PBE0@PBE predicts that hexagonal CsMgCl3 (P63/mmc) (+0.5% biaxial strain in the (0001) plane) has a calculated E_g of 7.18 eV. Experiment gives unstrained CsMgCl3 (P63/mmc) a band gap of 8.5 eV.

GLLB-SC predicts that silica (P6_322) has a calculated E_g of 9.85 eV. In experiments on SiO2 (quartz, P3121), the band gap is 9.3 eV (single crystal, 298 K, indirect).

revPBE gives Pb3ZrHfSnO9 (Pm) (uniaxial [100] strain of +1%) a calculated E_g of 2.83 eV.

HSEsol predicts that lithium indium oxide (P4/mmm) (input structure in space group P4/mmm) (remark: doubtful: so small a gap may close between the k-points) has a calculated E_g of 0.02 eV. In the lab, LiInO2 (tetragonal, I41/amd) shows a band gap of 4.0 eV (powder, UV-vis diffuse reflectance).

PBEsol predicts that ordered Cd0.6Hg0.4Te (I-4m2) has a calculated E_g of 0.00 eV.

PBE gives Cs2PbCdBr6 (P4/mmm) a calculated E_g of 0.79 eV.

PBE predicts that CoNiGeSi (P2_1) (under biaxial strain of +1.5% in the (010) plane) has a calculated E_g of 0.00 eV.

r2SCAN+D4 predicts that BiSbTe3 (P2_1/m) (under biaxial strain of -1% in the (001) plane) has a calculated E_g of 0.44 eV.

PBEsol gives Ca4PSbO (I4mm) a calculated E_g of 1.07 eV.

LDA predicts that ordered Mg0.6Zn0.4O (R-3m) (under biaxial strain of -4.5% in the (0001) plane) has a calculated E_g of 2.24 eV.

rVV10 gives VReSTe3 (P3m1) (under an applied pressure of 4 GPa) a calculated E_g of 0.00 eV.

HSE06@PBE predicts that GeF2 (P212121) (-1.5% biaxial strain in the (100) plane) has a calculated E_g of 5.17 eV.

SCAN gives Cs4CdPb3Br12 (Im-3m) (under biaxial strain of +1.2% in the (001) plane) a calculated E_g of 1.94 eV.

revPBE+D3(BJ) gives ordered GaTe0.25Se0.5S0.25 (P3m1) a calculated E_g of 0.68 eV.

r2SCAN gives ordered W0.75Mo0.25O3 (Pmm2) (under biaxial strain of +1.6% in the (001) plane) a calculated E_g of 0.64 eV.

WC gives Cu3VSeS3 (R3m) (under biaxial strain of +2.25% in the (0001) plane) a calculated E_g of 0.93 eV.